Computed values

We ran DFT-PBE on Co₃Sn₂Te₂ (R3̄m) and found that its calculated band gap is 0.00 eV.
We ran revPBE on GeSiTe₈Zr₂ (Pmmm) and found that its calculated band gap is 0.00 eV.
We ran HSE06@PBE on CsSrCl3 (Cm) and found that its calculated band gap is 6.41 eV.
We ran PBE0@PBE on MgTe₂Zn (P3m1) and found that its calculated band gap is 2.81 eV.
We ran DFT (LDA) on O₂Sn (P4₂/mnm) (constrained to the TiO₂ lattice) and found that its calculated band gap is 3.23 eV. In the lab, unstrained O2Sn (phase not stated) shows a band gap of 3.6 eV (bulk, approximate).
When Lu2InGaO6 (P-6m2) is calculated with DFT-PBE, the calculated band gap is 2.11 eV.
When AsIn₂Sb (P4̄m2) (P4̄m2 site ordering, fraction of unlike pairs = 22%) is calculated with DFT-PBE, the calculated band gap is 0.00 eV. Measurements on InAs0.50Sb0.50 (alloy, zinc blende, F-43m) find a band gap of 0.11 eV (film, 5 K, magneto-infrared transmission).
We ran HSEsol on BrHLi₆S₂ (C2) and found that its calculated band gap is 4.09 eV.
When Co₉Fe (P6̄m2) (P = 3 GPa) is calculated with WC, the calculated band gap is 0.00 eV.
When O₄ScTa (Cmmm) ((001)-plane biaxial strain: -0.8%) is calculated with DFT-PBEsol, the calculated band gap is 2.56 eV.
We ran DFT-PBE on Ag₅CuSn₂ (Pmm2) ((001)-plane biaxial strain: -1.5%) and found that its calculated band gap is 0.00 eV.
When Ba₂BiO₆Sc (P4/mmm) (P4/mmm site ordering, fraction of unlike pairs = 33%) is calculated with AM05, the calculated band gap is 0.00 eV.